compound & symmetry & functional & remark & bulk modulus K [GPa] & measured \\
\hline
Sr2HfGeO6 & Fm-3m & PBEsol+U & - & 181 & - \\
CsCl-type LiAg & Pm-3m & PBEsol & - & 50 & - \\
Sc5YN6 & C2/m & PET-MAD-S 1.6 (machine-learned potential) & - & 183 & - \\
β-InSe & - & PET-OMAD-S+D3(BJ) (machine-learned potential) & - & 33 & InSe (3-layer polytype, R3m): bulk modulus = 35 GPa (ultrasonic measurement) \\
NbWTe4 & P-6m2 & vdW-DF & - & 33 & - \\
cubic RbMnF3 & - & PET-OMat-S (machine-learned potential) & - & 60 & bulk modulus = 67.23 GPa (cubic perovskite, 295 K, adiabatic, from single-crystal elastic constants, ultrasonic pulse) \\
LuAlTa2O8 (lutetium aluminum tantalum oxide) & P2 & MACE-MPA-0 (machine-learned potential) & - & 182 & - \\
S & P3221 & revPBE+D3(BJ) & doubtful: it relaxed to a cell whose proportions differ from the given one's by over 8% & 23 & S (amorphous, glassy): bulk modulus = 7.9 GPa (273 K) \\
Zn4P2S & P4/mmm & MACE-MPA-0 (machine-learned potential) & - & 66 & - \\
wurtzite BN & - & LDA & - & 402 & bulk modulus = 400 GPa (wurtzite, 300 K) \\
zinc-blende HfC & F-43m & PBEsol & - & 166 & HfC (Fm-3m): bulk modulus = 241 GPa (298 K) \\
YAlO3 & R3m & SevenNet-0 (machine-learned potential) & - & 169 & YAlO3 (Pnma): bulk modulus = 204 GPa (room-temperature measured value quoted from Poirier) \\
Sr2ScNbO6 (strontium scandium niobium oxide) & P4/mmm & SevenNet-l3i5 (machine-learned potential) & - & 146 & - \\
V2SiC & P4/mmm & PET-OMAD-S (machine-learned potential) & - & 199 & - \\
In2GaP2Sb & P3m1 & PBEsol & - & 61 & - \\
rock-salt TiN & - & r2SCAN & - & 295 & bulk modulus = 270 GPa (polycrystal, 298 K) \\